Calculated properties

r2SCAN+rVV10 gives C6H9F6NdO9 (space group P-1, no. 2) (remark: 4f levels left out) a gap slope with pressure of 18.8 meV/GPa, a theoretical gap slope with log volume of -0.42 eV, a theoretical least direct gap slope with log volume of -0.58 eV and a hydrostatic bulk modulus of 22.2 GPa. r²SCAN gives Tl2Ni(CN)4 (space group P2_1/c, no. 14) a gap slope with pressure of -138 meV/GPa, a theoretical gap slope with log volume of 2.55 eV, a theoretical least direct gap slope with log volume of 1.85 eV and a hydrostatic bulk modulus of 18.4 GPa. r²SCAN gives 6H-rubidium trifluorozincate a gap slope with pressure of 48.9 meV/GPa, a theoretical gap slope with log volume of -3.30 eV, a theoretical least direct gap slope with log volume of -3.30 eV and a hydrostatic bulk modulus of 67.5 GPa. r2SCAN+rVV10 gives AgSbSeS (space group R3m) a gap slope with pressure of -19.6 meV/GPa, a theoretical gap slope with log volume of 0.69 eV, a theoretical least direct gap slope with log volume of 2.26 eV and a hydrostatic bulk modulus of 35.2 GPa. r2SCAN+U gives cerium orthoniobate (space group C2/c, no. 15) a gap slope with pressure of -78.6 meV/GPa, a theoretical gap slope with log volume of 8.49 eV, a theoretical least direct gap slope with log volume of 8.63 eV, a log moment slope with log volume of 0.02 and a hydrostatic bulk modulus of 108 GPa. r²SCAN gives Ba2Cu3O5 (space group Cmmm, no. 65) a gap slope with pressure of 3.4 meV/GPa, a theoretical gap slope with log volume of -0.34 eV, a theoretical least direct gap slope with log volume of -0.56 eV, a log moment slope with log volume of 0.11 and a hydrostatic bulk modulus of 98.4 GPa. r2SCAN+rVV10 predicts that zirconium triselenide (space group P2_1/m, no. 11) has a gap slope with pressure of -141 meV/GPa, a theoretical gap slope with log volume of 4.88 eV, a theoretical least direct gap slope with log volume of 4.53 eV and a hydrostatic bulk modulus of 34.6 GPa. r2SCAN+rVV10 gives Nb3SBr7 (space group P3m1, no. 156) a gap slope with pressure of 2.9 meV/GPa, a theoretical gap slope with log volume of -0.08 eV, a theoretical least direct gap slope with log volume of -0.15 eV and a hydrostatic bulk modulus of 28.2 GPa. r2SCAN+rVV10 gives C8H8Cl2N4Zn (space group Ccce) a gap slope with pressure of -30.1 meV/GPa, a theoretical gap slope with log volume of 0.54 eV, a theoretical least direct gap slope with log volume of 0.54 eV and a hydrostatic bulk modulus of 18.0 GPa. r2SCAN+U predicts that Fe3V2P6O24Te (space group P1, no. 1) has a gap slope with pressure of 1.4 meV/GPa, a theoretical gap slope with log volume of -0.16 eV, a theoretical least direct gap slope with log volume of -0.17 eV, a log moment slope with log volume of 0.14 and a hydrostatic bulk modulus of 116 GPa. r²SCAN predicts that inverse spinel dizinc stannate (space group Imma, no. 74) has a gap slope with pressure of 23.1 meV/GPa, a theoretical gap slope with log volume of -3.75 eV, a theoretical least direct gap slope with log volume of -3.75 eV and a hydrostatic bulk modulus of 162 GPa. Experimentally, Zn2SnO4 (inverse cubic spinel, Fd-3m) has a bulk modulus of 150 GPa (300 K, high-pressure synchrotron powder XRD). r2SCAN+rVV10 gives SrBi2O4 (space group C2/m, no. 12) a gap slope with pressure of -59.9 meV/GPa, a theoretical gap slope with log volume of 1.56 eV, a theoretical least direct gap slope with log volume of 1.41 eV and a hydrostatic bulk modulus of 26.0 GPa. r2SCAN+rVV10 predicts that C12H12AgN3O5 (space group P-1) has a gap slope with pressure of 1.0 meV/GPa, a theoretical gap slope with log volume of -0.02 eV, a theoretical least direct gap slope with log volume of -0.19 eV and a hydrostatic bulk modulus of 16.9 GPa. r²SCAN gives trizirconium tetranitride (space group Pnma, no. 62) a gap slope with pressure of 2.1 meV/GPa, a theoretical gap slope with log volume of -0.41 eV, a theoretical least direct gap slope with log volume of -0.85 eV and a hydrostatic bulk modulus of 197 GPa. As measured, Zr3N4 (cubic, I-43d) has a bulk modulus of 224 GPa. r2SCAN+U predicts that SrCaCoF7 (space group Pnma) has a gap slope with pressure of -2.8 meV/GPa, a theoretical gap slope with log volume of 0.19 eV, a theoretical least direct gap slope with log volume of 0.20 eV, a log moment slope with log volume of 0.01 and a hydrostatic bulk modulus of 67.5 GPa. r2SCAN+U gives NiSnTaO6 (space group P42nm) a gap slope with pressure of 7.1 meV/GPa, a theoretical gap slope with log volume of -1.37 eV, a theoretical least direct gap slope with log volume of -0.93 eV, a log moment slope with log volume of 2.32 and a hydrostatic bulk modulus of 192 GPa. r2SCAN+rVV10 gives C8H24F6N2Tc (space group R-3, no. 148) a gap slope with pressure of -17.4 meV/GPa, a theoretical gap slope with log volume of 0.31 eV, a theoretical least direct gap slope with log volume of -0.79 eV, a log moment slope with log volume of 0.01 and a hydrostatic bulk modulus of 17.6 GPa. r2SCAN+U predicts that FeVF6 (space group R-3) has a gap slope with pressure of 25.1 meV/GPa, a theoretical gap slope with log volume of -0.63 eV, a theoretical least direct gap slope with log volume of -0.19 eV, a log moment slope with log volume of -0.02 and a hydrostatic bulk modulus of 24.9 GPa. r2SCAN+rVV10 predicts that Ca6TeSe5 (space group C2/m, no. 12) has a gap slope with pressure of -49.7 meV/GPa, a theoretical gap slope with log volume of 2.55 eV, a theoretical least direct gap slope with log volume of 1.31 eV and a hydrostatic bulk modulus of 51.2 GPa. r²SCAN predicts that LiLa(CO3)2 (space group C2/c, no. 15) has a gap slope with pressure of 65.7 meV/GPa, a theoretical gap slope with log volume of -6.15 eV, a theoretical least direct gap slope with log volume of -6.22 eV and a hydrostatic bulk modulus of 93.5 GPa. r²SCAN gives double perovskite LiLa2ReO6 a gap slope with pressure of -1.9 meV/GPa, a theoretical gap slope with log volume of 0.19 eV, a theoretical least direct gap slope with log volume of 0.76 eV, a log moment slope with log volume of 0.29 and a hydrostatic bulk modulus of 102 GPa. r²SCAN predicts that Ba2PtF6 (space group Cmce, no. 64) has a gap slope with pressure of 17.9 meV/GPa, a theoretical gap slope with log volume of -1.09 eV, a theoretical least direct gap slope with log volume of -1.09 eV and a hydrostatic bulk modulus of 61.0 GPa. r2SCAN+rVV10 predicts that C18H16O4S2 (space group P-1, no. 2) has a gap slope with pressure of 21.8 meV/GPa, a theoretical gap slope with log volume of -0.28 eV, a theoretical least direct gap slope with log volume of 0.28 eV and a hydrostatic bulk modulus of 12.8 GPa. r²SCAN gives Ag(BF4)F (space group C2/c) a gap slope with pressure of -4.9 meV/GPa, a theoretical gap slope with log volume of 0.10 eV, a theoretical least direct gap slope with log volume of 0.36 eV, a log moment slope with log volume of 0.36 and a hydrostatic bulk modulus of 21.0 GPa. r²SCAN predicts that Eu2Si5N8 (space group Pmn2_1, no. 31) has a gap slope with pressure of -18.3 meV/GPa, a theoretical gap slope with log volume of 3.08 eV, a theoretical least direct gap slope with log volume of 3.02 eV, a log moment slope with log volume of 0.02 and a hydrostatic bulk modulus of 168 GPa. r2SCAN+rVV10 gives C10H16N2S2 (space group C2/c, no. 15) a gap slope with pressure of -25.2 meV/GPa, a theoretical gap slope with log volume of 0.35 eV, a theoretical least direct gap slope with log volume of 0.53 eV and a hydrostatic bulk modulus of 13.8 GPa. r2SCAN+rVV10 predicts that C14H11GdN2O11 (space group P-1, no. 2) has a gap slope with pressure of -63.2 meV/GPa, a theoretical gap slope with log volume of 1.55 eV, a theoretical least direct gap slope with log volume of 1.47 eV, a log moment slope with log volume of 0.00 and a hydrostatic bulk modulus of 24.5 GPa. r²SCAN gives K2B4O7 (space group P-1) a gap slope with pressure of 105 meV/GPa, a theoretical gap slope with log volume of -4.85 eV, a theoretical least direct gap slope with log volume of -4.85 eV and a hydrostatic bulk modulus of 46.2 GPa. r²SCAN predicts that LaP2 (space group P21/c) has a gap slope with pressure of -27.2 meV/GPa, a theoretical gap slope with log volume of 2.00 eV, a theoretical least direct gap slope with log volume of 0.65 eV and a hydrostatic bulk modulus of 73.5 GPa. r²SCAN gives BaAg2GeS4 (space group I-42m) a gap slope with pressure of -9.7 meV/GPa, a theoretical gap slope with log volume of 0.47 eV, a theoretical least direct gap slope with log volume of 3.30 eV and a hydrostatic bulk modulus of 48.3 GPa. r2SCAN+rVV10 predicts that In2Sn2Se5 (space group C2/m) has a gap slope with pressure of -116 meV/GPa, a theoretical gap slope with log volume of 1.99 eV and a hydrostatic bulk modulus of 17.2 GPa. r²SCAN predicts that SrRuO4 (space group I4_1/a, no. 88) has a gap slope with pressure of -5.5 meV/GPa, a theoretical gap slope with log volume of 0.40 eV, a theoretical least direct gap slope with log volume of 0.19 eV, a log moment slope with log volume of 0.08 and a hydrostatic bulk modulus of 72.7 GPa.